| Formula | Symmetry | Case | lab value | Functional | Remark | Result |
|---|---|---|---|---|---|---|
| PdNiAlBi(100) slab | Pmn21, orthorhombic | 6.3 Å thick | - | DFT (PBE) | - | density of states within about 0.2 eV of the Fermi energy 0.605 states/eV per atom |
| Cs2PbSnBrCl5 | I4mm, tetragonal | - | - | DFT (r2SCAN) | - | hole effective mass mh* harmonically averaged over directions 0.158 m_0 |
| ordered Si0.5Ge0.5 | I-4m2, tetragonal | Al_Si (next to 2 Ge and 2 Si), substitution level 1/15 | - | BLYP | doubtful: it includes the strain energy of another functional's geometry | substitution energy E_sub 0.02 eV |
| beta-gallium selenide | - | - | volume 24.24 Å³/atom (diffraction) | PBE+D3(BJ) | - | V/N 24.6 Å3/atom |
| ordered Sn0.75Si0.25S0.25Se1.75 | P1, triclinic | - | - | hybrid DFT (HSE06) | - | computed band gap 2.50 eV |
| MoSSe | P-3m1, trigonal | atomically thin sheet, 4L | - | LDA+SOC | - | ionization potential 5.53 eV |
| cadmium stannate(010) slab | Pbam, orthorhombic | 10.0 Å thick | - | DFT-LDA | - | CBM depth below vacuum 5.44 eV |
| Ca3Ag3P2Bi | P3, trigonal | Ge_P (next to 3 Ag and 6 Ca), substitution level 1/6 | - | DFT (PBE) | - | substitution energy E_sub 1.19 eV |
| 15R-silicon carbide | R3m, rhombohedral | - | band gap 3.0 eV (15R, indirect) | HSE06@PBE | - | computed largest spacing between adjacent energy levels near the Fermi level 2.893 eV; computed E_LUMO − E_HOMO 2.893 eV |
| BaNiS2 | P4/nmm | - | - | DFT (PBE) | - | formation enthalpy -1.23 eV per atom |
| α-quartz GeO2 | P3121 | (0001) surface, 9.5 Å film | - | LAK | - | CBM depth below vacuum 4.41 eV |
| FePtNi6 | Fm-3m, cubic | Cu_Fe, substitution level 1/4 | - | DFT (PBEsol) | - | density of states within about 0.4 eV of the Fermi energy 1.155 states/eV per atom; spin polarisation near the Fermi level -54.45 %; M_tot per cell 25.3 μ_B; largest atomic spin magnetic moment 2.957 μ_B |
| Pt6Si2Ge | P-6, hexagonal | - | - | DFT-LDA | - | density of states within about 0.4 eV of the Fermi energy 0.237 states/eV per atom |
| ordered Mg0.2Zn0.8S0.8Se0.2(11-20) slab | R3m, rhombohedral | 3.9 Å thick | - | DFT (r2SCAN) | - | γ_surf 0.42 J/m2 |
| ordered Ge0.25Si0.75O2 | Cmmm, orthorhombic | neutral O_i, supercell size: 24 atoms | - | DFT (PBE) | - | computed largest spacing between adjacent energy levels near the Fermi level 3.512 eV; computed E_LUMO − E_HOMO 3.512 eV |
| ordered Ga0.5Al0.5P0.5Sb0.5(11-20) slab | R3m, rhombohedral | 8.3 Å thick | - | PBE+D3 | - | ionization potential 5.02 eV |